First-principles data

With DFT-PBEsol, we obtain for rhombohedral Al5P2As3 (#160) an average volume per atom of 21.9 Å³ per atom.

Calculations on orthorhombic Al2GaPAs2 (#71) (pressure: 2 GPa) with DFT-r2SCAN yield an average volume per atom of 17.4 Å³ per atom.

Calculations on rhombohedral NiFe (#166) (uniaxial strain ε = +2% along [11-20]) with MEAM (force field) yield an average volume per atom of 11.5 Å³ per atom. In experiments on unstrained NiFe (P4/mmm), the volume is 11.49 Å³/atom (diffraction).

Calculations on tetragonal Ni2TlAl (#123) with MACE-MPA-0 (machine-learned potential) yield a bulk modulus B of 127 GPa.

Calculations on Li2NbBiO6 (R-3) with DFT-PBEsol yield a calculated min. direct gap of 1.742 eV.

With PET-OMAD-S (machine-learned potential), we obtain for monoclinic Ga3AlN4 (#8) an average volume per atom of 11.2 Å³ per atom.

Calculations on C15 TaV2 (Fd-3m) with DFT-PBEsol yield an average volume per atom of 14.6 Å³ per atom. In experiments on it, the volume is 15.29 Å³/atom (diffraction).

With DFT-r2SCAN, we obtain for delta-TiCu (#123) (uniaxial strain ε = +2.4% along [100]) an average volume per atom of 14.0 Å³ per atom. In the lab, unstrained TiCu (P4/mmm) shows a volume of 14.08 Å³/atom (diffraction).

Calculations on cubic Fe3Si (#221) with MACE-MPA-0 (machine-learned potential) yield an average volume per atom of 11.3 Å³ per atom. Experiment gives Fe3Si (Fm-3m) a volume of 11.34 Å³/atom (diffraction).

Calculations on a two-dimensional structure of CdPb5O6 (uniaxial strain ε_yy = -0.5%, y in-plane and ⊥ shortest lattice vector) with DFT-PBEsol yield a unit-cell parameter a of 4.274 Å, a lattice constant b of 11.42 Å, a mean nearest-neighbour (NN) spacing of 2.246 Å, a thickness between the outermost atoms of 2.490 Å, a min. Pb–1NN distance of 2.267 Å and a longest Pb bond length in the first coordination shell of 2.376 Å.

Calculations on tetragonal LaNi2P2 (#139) with MACE-MPA-0 (machine-learned potential) yield an average volume per atom of 15.3 Å³ per atom. In experiments on LaNi2P2 (I4/mmm), the volume is 15.47 Å³/atom (diffraction).

Calculations on cubic BeLa3PS4 (#215) (+2% equibiaxial strain in (001)) with DFT-PBEsol yield an E(ε) − E(0) of 5.530 meV per atom and a mean biaxial stress (tension positive) of 1.802 GPa.

Calculations on rhombohedral RhIrNiAl (#160) with optB88-vdW yield a density of states within about 0.2 eV of the Fermi energy of 1.337 states/eV per atom.

With DFT-PBEsol, we obtain for monoclinic Mg4ZnCdO6 (#6) (+0.5% equibiaxial strain in (001)) a m_e* of 0.28 m₀.

Calculations on cubic Au3As (#221) with PBE+D3 yield a density of states within about 0.2 eV of the Fermi energy of 0.347 states/eV per atom.

Calculations on NiAs-type MnSe (#194) (+1% equibiaxial strain in (0001)) with DFT-PBEsol (remark: doubtful: the gap is so narrow that the bands may be crossed or inverted) yield a calculated min. direct gap of 0.456 eV. Measurements on MnSe (F-43m) find a band gap of 3.4 eV (film).

Calculations on tetragonal TiNbN2 (#123) with DFT-PBEsol yield a unit-cell parameter a of 3.047 Å, a unit-cell edge length c of 4.293 Å, a mass per unit volume of 7.035 g/cm^3, a mean nearest-neighbour (NN) spacing of 2.146 Å, a min. Ti–1NN distance of 2.146 Å and a longest Ti bond length in the first coordination shell of 2.154 Å.

Calculations on hexagonal Hf6AlSiC4 (#187) with optB88-vdW yield a density of states within about 0.4 eV of the Fermi energy of 0.251 states/eV per atom.

With LDA (VWN), we obtain for MgZn3O4 (Pmm2) (+1.6% uniaxial strain along [100]) (remark: doubtful) a directionally averaged hole effective mass (harmonic mean) of 0.588 m₀.

With GLLB-SC, we obtain for trigonal HfZrSnS6 (#156) (-2% equibiaxial strain in (0001)) a calculated min. direct gap of 2.265 eV.

Calculations on cubic KBaTiBiO6 (#216) (pressure: 12 GPa) with DFT-PBE yield an average volume per atom of 13.0 Å³ per atom.

Calculations on a two-dimensional structure of AlP with DFT-PBE yield a mean nearest-neighbour (NN) spacing of 2.274 Å, a thickness between the outermost atoms of 0.000 Å, a unit-cell parameter a of 3.938 Å and an avg. NN distance at the Al site (3 neighbors) of 2.274 Å.

With rVV10+U, we obtain for rhombohedral LaBiFe2O6 (#146) (ferromagnetic configuration) a magnetic moment of 1.00 μ_B/atom.

Calculations on orthorhombic RuAg (#65) with DFT-PBEsol yield a heat of formation of 0.64 eV per atom.

Calculations on alpha-MgSO4 with DFT (LDA) yield a directionally averaged hole effective mass (harmonic mean) of 1.967 m₀.

With DFT-PBEsol, we obtain for rhombohedral ZrMoN2 (#166) a density of states within about 0.2 eV of the Fermi energy of 0.548 states/eV per atom and an average Fermi velocity of 4.804 10⁵ m/s.

With DFT-PBEsol, we obtain for TiTa (Pm-3m) (remark: doubtful: it includes the strain energy of another functional's geometry) a heat of formation of 0.12 eV per atom.

Calculations on hexagonal CdS (#186) (in the unit cell of CdSe) with DFT (LDA) yield a bulk modulus B of 36 GPa. Experimentally, unstrained CdS (hexagonal, P63mc) has a bulk modulus of 59 GPa (polycrystal, 293 K).

With PBE+D3(BJ), we obtain for trigonal Zr2SSe2Te (#156) (uniaxial strain ε = -2% along [1-100]) a density of states within about 0.4 eV of the Fermi energy of 0.472 states/eV per atom, an E(ε) − E(0) of 2.003 meV per atom and a uniaxial normal stress (compression negative) of -1.024 GPa.

With rev-vdW-DF2, we obtain for trigonal SnPtS2Se2 (#164) a heat of formation of -0.37 eV per atom.

With PBE+D3, we obtain for hexagonal NaGaSSe (#187) (remark: doubtful: it includes the strain energy of another functional's geometry) a heat of formation of -0.34 eV per atom.

With HSE06@PBE, we obtain for ilmenite-type ZnGeO3 (#148) a calculated min. direct gap of 4.056 eV.